DFT results

wurtzite GaN doped with 33.3% Y on the cation sites, stress-free, one quasi-random Ga32Y16N48 cell
functional: LDA
remark: not checked against measurements
lattice constant a: 3.367 Å
c: 5.245 Å

RP-type layered perovskite Sr3Ti2O7, (001) film at -2% biaxial strain, space group Ccce, the ideal Ruddlesden-Popper cell's axes a ≤ b
functional: LDA
remark: not checked against measurements
a: 3.773 Å
b lattice parameter: 3.773 Å
lattice constant c: 20.396 Å
formula-unit volume: 145.15 Å³
mean octahedron–anion–octahedron bond angle: 170.6 deg

ZrO2 (polar orthorhombic, No. 29) doped with Ba and W on 6.25% and 6.25% of the cation sites respectively, stress-free, one quasi-random Zr28Ba2W2O64 cell
functional: HSE
remark: not checked against measurements; the polar phase is strongly distorted
lattice constant a: 5.352 Å
unit-cell parameter b: 5.115 Å
c: 5.144 Å

wurtzite Ga0.75Sc0.25N doped with 2.08% Gd on the cation sites, stress-free, one quasi-random Ga35Sc12GdN48 cell
functional: LDA
remark: not checked against measurements
lattice constant a: 3.252 Å
c: 5.159 Å

perovskite cell of 8 SrTiO3 units with co-substitution of 1 Ti by Zn and 2 Sr by La, lowest arrangement found, stress-free, space group P1, pseudocubic axes a ≤ b ≤ c
functional: r2SCAN+rVV10
remark: not checked against measurements
a: 3.899 Å
b lattice parameter: 3.901 Å
lattice constant c: 3.927 Å
formula-unit volume: 59.73 Å³
mean octahedron–anion–octahedron bond angle: 166.9 deg
maximum angular distortion of the unit cell from 90°: 0.2 deg

In4K (space group I4/mmm)
functional: r²SCAN
a: 4.860 Å
lattice constant c: 12.711 Å

random wurtzite Al0.917Sc0.083N alloy
functional: r²SCAN
lattice constant a: 3.146 Å
lattice constant c: 4.993 Å
mean Al-N bond distance: 1.897 Å
mean N-Sc bond distance: 2.057 Å

180° domain wall on the (11-20) plane in wurtzite Al0.583In0.417N, the armchair inversion boundary, one random arrangement of 240 sites
functional: r2SCAN+rVV10
single-domain lattice parameter a: 3.277 Å
c (single domain): 5.288 Å

CuPSr (space group P6_3/mmc)
functional: r²SCAN
a: 4.103 Å
lattice constant c: 8.513 Å
experiment: a = 4.146, c = 8.376 Å (X-ray diffraction)

rock salt AlN with Ca on 4.17% of the cation sites and Si on 4.17% of the cation sites, stress-free, one quasi-random Al44Ca2Si2N48 cell
functional: r2SCAN+rVV10
remark: not checked against measurements
lattice constant a: 4.068 Å

rock salt AlN with Mg on 4.17% of the cation sites and Si on 4.17% of the cation sites, stress-free, one quasi-random Al44Mg2Si2N48 cell
functional: GGA-PBEsol
remark: not checked against measurements
lattice constant a: 4.049 Å

In-substituted Ga0.75Sc0.25N in the rocksalt structure (In cation-site fraction 2.08%), stress-free, one quasi-random Ga35Sc12InN48 cell
functional: GGA-PBEsol
remark: not checked against measurements
lattice constant a: 4.302 Å